Simulation summary

## 1T-titanium diselenide
PBE+D3(BJ) results
volume: 20.5 Å³ per atom
experiment: volume = 21.60 Å³/atom (diffraction)

## PbSrTe2 (R-3m)
CHGNet 0.3.0 (machine-learned potential) results
volume: 36.8 Å³ per atom

## ScP (P63/mmc)
DFT (PBEsol) results
volume: 18.4 Å³ per atom
experiment: ScP (Fm-3m): volume = 18.74 Å³/atom (diffraction)

## Hf3CoPd2Ge3 (Amm2)
r2SCAN meta-GGA results
volume: 16.2 Å³ per atom

## MgSb2 (P21/m)
PET-OMat-S (machine-learned potential) results
volume: 27.3 Å³ per atom

## hafnium nitride chloride (Pmmn)
PBE+D3(BJ) results
volume: 19.1 Å³ per atom

## NbBiK2O6 (Fm-3m)
MACE-MPA-0+D3(BJ) (machine-learned potential) results
volume: 14.1 Å³ per atom

## gallium phosphide
DFT (PBEsol) results
volume: 20.1 Å³ per atom
experiment: volume = 20.24 Å³/atom (diffraction)